Calculated properties

r²SCAN gives MoP2 (space group Cmc21) ((100)-plane biaxial strain: -2%) a unit-cell edge length a of 3.206 angstrom, a lattice constant b of 10.97 angstrom, a unit-cell parameter c of 4.900 angstrom, a D_calc of 6.084 g/cc, an average nearest-neighbor distance of 2.243 angstrom and a shortest bond length from Mo to its first coordination sphere of 2.459 angstrom. Measurements on MoP2 (Cmc21) find a = 3.145, b = 11.184, c = 4.984 Å (X-ray powder diffraction, on the paper's own axes).
GGA-PBEsol gives Sc2O2Se (space group P-3m1) (-1% [0001] uniaxial strain) a strain energy of 0.897 meV per atom and a uniaxial stress σ (positive in tension) of -1.921 GPa.
r²SCAN predicts that Li2YO6I (space group R-3) (at 12 gigapascals) has a static εr of 11.5.
PET-OMAD-S (machine-learned potential) predicts that BeHgZnSe3 (space group Imm2) has a minimum optical phonon frequency ω_min at the Γ point (imaginary modes negative) of 31.27 cm⁻¹, an orientation-averaged phonon thermal conductivity at 300 K of 2.229 W/(m·K) and a directionally averaged lattice thermal conductivity at 300 K without isotope scattering of 2.279 W/(m·K).
PET-MAD-S 1.6 (machine-learned potential) gives Ti5Cu (space group Cmmm) (at the lattice parameters of V5Cu) (remark: without LO-TO splitting) a highest optical phonon frequency at Γ of 335 cm⁻¹.
GGA-PBEsol predicts that BaLa2Pt (space group R3m) has a minimum optical phonon frequency ω_min at the Γ point (imaginary modes negative) of 28.42 cm⁻¹.
r²SCAN predicts that BaPtF (space group R-3m) has a cell volume per atom of 23.1 Å3/atom.
GGA-PBEsol predicts that K2Tl3InCl6 (space group C2) has a Hill-averaged shear modulus GH of 7.71 GPa, an aggregate Young's modulus Y (VRH) of 20.66 GPa, a ν_VRH of 0.340, a longitudinal sound velocity vl (polycrystalline) of 2.654 km s⁻¹ and a polycrystalline transverse sound velocity of 1.306 km s⁻¹.
PET-MAD-S 1.6 (machine-learned potential) gives ScSeF (space group P4/nmm) a Hill-averaged shear modulus GH of 44.77 GPa, an aggregate Young's modulus Y (VRH) of 117.5 GPa, an elastic constant C11 of 158.0 GPa, an elastic constant C12 of 99.40 GPa, an elastic constant C13 of 70.39 GPa and an elastic constant C33 of 149.2 GPa.
PBEsol+DMFT predicts that Sc2ZrTiAg8 (space group I4/mmm) has a largest persistent d-electron local moment in the paramagnet of 0.908 μB, a largest instantaneous d-shell moment m_inst of 1.824 μB and a QP mass enhancement of 1.721.
GGA-PBEsol predicts that In7PAs6 (space group R3m) (+2% uniaxial strain along [11-20], other dimensions held) has a strain energy of 3.320 meV per atom and a uniaxial stress σ (positive in tension) of 1.892 GPa.
BEEF-vdW predicts that Rb2MoI4Br2 (space group I4/mmm) has a magnetic moment of 0.22 μB per atom.
r2SCAN+D3(BJ) predicts that 1T-NbTe2 has a minimum optical phonon frequency ω_min at the Γ point (imaginary modes negative) of 112.2 cm⁻¹.
MEAM (force field) gives hcp Ir ((11-20)-plane biaxial strain: +2.4%) a cell volume per atom of 14.7 Å3/atom. When unstrained Ir (Fm-3m) is measured, the volume is 14.15 Å³/atom (diffraction).
GGA-PBEsol gives hexagonal ZnTe (space group P63mc) (remark: doubtful) an ε∞ (isotropic average) of 8.767 and a long-wavelength refractive index n∞ averaged over polarisation directions of 2.961. Experiment gives ZnTe (F-43m) an electronic permittivity of 7.28. Experiment gives ZnTe (cubic, point group -43m, F-43m) a refractive index of 2.93 (single crystal, at 690 nm).
GGA-PBEsol predicts that Ti3Au (space group Cmcm) has a formation enthalpy of -0.28 eV atom⁻¹.
HSE predicts that cubic BAs (space group F-43m) has a calculated band gap Eg of 1.87 eV. As measured, it has a band gap of 1.82 eV (zincblende).
r2SCAN+SOC gives La2CoRh2Ni (space group C2/m) (+0.8% [010] uniaxial strain) a DOS near EF (about ±0.2 eV) of 0.721 states/eV per atom.
r²SCAN gives CaMg3As2N6 (space group P1) a calculated min. direct gap of 3.288 eV.
GGA-PBEsol gives SrAuZn3 (space group I4mm) a cell volume per atom of 20.1 Å3/atom.
r²SCAN predicts that VIr2Rh (space group P4/mmm) ((110)-plane biaxial strain: -1%) (remark: without LO-TO splitting) has a highest optical phonon frequency at Γ of 234 cm⁻¹.
r2SCAN+D3(BJ) predicts that Hf2GeS4Se2 (space group Cm) (-1.5% uniaxial strain along [010], other dimensions held) has an average nearest-neighbor distance of 2.403 angstrom and a shortest bond length from S to its first coordination sphere of 2.270 angstrom.
HSE gives Ta7Pt (space group I4/mmm) an elastic constant C33 of 305.3 GPa, an elastic constant C44 of 98.28 GPa, a ν_VRH of 0.331, a longitudinal sound velocity vl (polycrystalline) of 4.402 km s⁻¹, a polycrystalline transverse sound velocity of 2.214 km s⁻¹ and a Debye temperature ΘD from the average sound velocity of 284.7 K.
GGA-PBEsol gives ScGe2 (space group Cmcm) (+2% biaxial strain in the (001) plane, other dimensions held) (remark: without LO-TO splitting) a highest optical phonon frequency at Γ of 261 cm⁻¹.